crystal	space group	system	method	remark	result	expt.
orthorhombic lead hafnium oxide	No. 55	-	r2SCAN	-	heat of formation -2.8 eV per atom	-
chromium monosulfide	No. 15	-	MACE-MPA-0 (a learned potential that was trained on PBE), at its own relaxed structure and not DFT's	in space group P6_3/mmc	cell volume per atom 14 Å³/atom	CrS (P63/mmc): volume 14.81 Å³/atom (diffraction)
Ta2AlC MAX phase	P63/mmc	-	PBE	-	elastic modulus C33 326 GPa; elastic modulus C44 151 GPa; elastic modulus C66 113 GPa	-
ScRh3	Pm-3m	-	PET-OMATPES (a learned potential that was trained on r2SCAN), at its own relaxed structure and not DFT's	-	heat of formation -0.6 eV per atom	formation enthalpy -206.8 kJ/mol (powder, direct synthesis calorimetry)
pyrite-type zinc disulfide	-	-	BLYP	-	heat of formation -0.3 eV per atom	-
tetragonal AIS	-	-	RPBE	-	lattice constant a 6.026 Å; lattice parameter c 11.630 Å	a = 5.828, c = 11.19 Å (chalcopyrite, 298 K, low-temperature form)
cubic gallium(III) nitride	-	-	r2SCANh	-	cell volume per atom 11 Å³/atom	GaN (P63mc): volume 11.52 Å³/atom (diffraction)
Fe3C-type Pd3Si	-	-	PBEsol	-	cell volume per atom 14 Å³/atom	-
rocksalt hafnium mononitride	-	-	PBE0	-	cell volume per atom 12 Å³/atom	volume 11.53 Å³/atom (diffraction)
Ba2GdInSe5	No. 36	-	revPBE	-	calculated E_g 1.3 eV	band gap 2.24 eV (diffuse reflectance)
TlAsS2	P21/c	-	LAK	-	heat of formation -0.4 eV per atom	-
HoFeO3	Pnma	on the r2SCAN+D3 structure	HSE06	on the structure from r²SCAN+D3	high-frequency relative permittivity 4.97	-